rhombohedral GeSb2Se2Te2 (R3m) by LDA+SOC (remark: doubtful: it includes the strain energy of another functional's geometry) → formation energy -0.2 eV/atom
Cd3HgZnTe5 (P1) by PET-OMAD-S (machine-learned potential) → formation energy -0.3 eV/atom
LuLaB8 (Pmc21) by PBE (remark: doubtful: it includes the strain energy of another functional's geometry) → formation energy -0.6 eV/atom
Na2Cd3S4 (P-43m) by PBEsol → formation energy -0.7 eV/atom
tetragonal ordered Ti0.5Zr0.5C (P4/mmm) by PW91 (remark: doubtful: it includes the strain energy of another functional's geometry) → formation energy -0.9 eV/atom
monoclinic MgZn5Al4N8 (C2) by PET-OMAD-S+D3(BJ) (machine-learned potential) → formation energy -0.6 eV/atom
monoclinic BiGaO3 (C2/m) by MACE-MPA-0+D3(BJ) (machine-learned potential) → formation energy -1.6 eV/atom
trigonal ordered In0.5Al0.5P (P3m1) by PBE (remark: doubtful: it includes the strain energy of another functional's geometry) → formation energy -0.4 eV/atom
rhombohedral GeBiSbTe4 (R3m), free-standing 2D crystal, 1 monolayer by rev-vdW-DF2 → formation energy -0.1 eV/atom
monoclinic SnGeBi4S8 (C2/m), free-standing 2D crystal, 1 monolayer by r²SCAN+rVV10 (remark: doubtful: it includes the strain energy of another functional's geometry) → formation energy -0.4 eV/atom
HfO2 (P42/nmc) by PBEsol (remark: doubtful: it includes the strain energy of another functional's geometry) → formation energy -3.6 eV/atom; vs expt.: HfO2 (monoclinic, P21/c): formation enthalpy -1144.7 kJ/mol (298 K)
hexagonal YMn6Sn3SiGe2 (P-6m2) by MACE-MPA-0 (machine-learned potential) → formation energy -0.3 eV/atom
monoclinic Ga6TeSe3S2 (Cm), free-standing 2D crystal, 1 monolayer by PET-MAD-S 1.6+D3(BJ) (machine-learned potential) → formation energy -0.6 eV/atom
rhombohedral GeSb2SeTe3 (R3m), free-standing 2D crystal, 1 monolayer by SevenNet-0 (machine-learned potential) (remark: doubtful: it includes the strain energy of another functional's geometry) → formation energy -0.2 eV/atom
orthorhombic ordered Zr0.75Ti1.25N (Amm2) by PBEsol → formation energy -1.4 eV/atom
monoclinic Zn6TeS2Se3 (C2) by PET-OMat-S (machine-learned potential) → formation energy -0.7 eV/atom
TaVSn4S2Se10, free-standing 2D crystal by PET-OMat-S (machine-learned potential) → formation energy -0.5 eV/atom
orthorhombic PtNiGeSi (Pmn21) by SevenNet-l3i5 (machine-learned potential) → formation energy -0.5 eV/atom
tetragonal Fe7CoNi6 (P4/mmm) by PET-OMat-S (machine-learned potential) → formation energy 0.0 eV/atom
AgCuCl2 (P3m1) by PBE+D3 (remark: doubtful: it includes the strain energy of another functional's geometry) → formation energy -0.4 eV/atom
orthorhombic ordered Ta0.5Nb0.5N (Pmm2) by r²SCAN → formation energy -1.4 eV/atom
orthorhombic CoNi4Al5 (Cmmm) by BLYP (remark: doubtful: it includes the strain energy of another functional's geometry) → formation energy -0.6 eV/atom
w-BN (P63mc) by vdW-DF2 (remark: doubtful: it includes the strain energy of another functional's geometry) → formation energy -1.3 eV/atom; vs expt.: formation enthalpy -263.2 kJ/mol (powder, 298.15 K, fluorine bomb calorimetry)
tetragonal ordered Ga0.5Al0.5P (I-42d) by r²SCAN+D3(BJ) → formation energy -0.6 eV/atom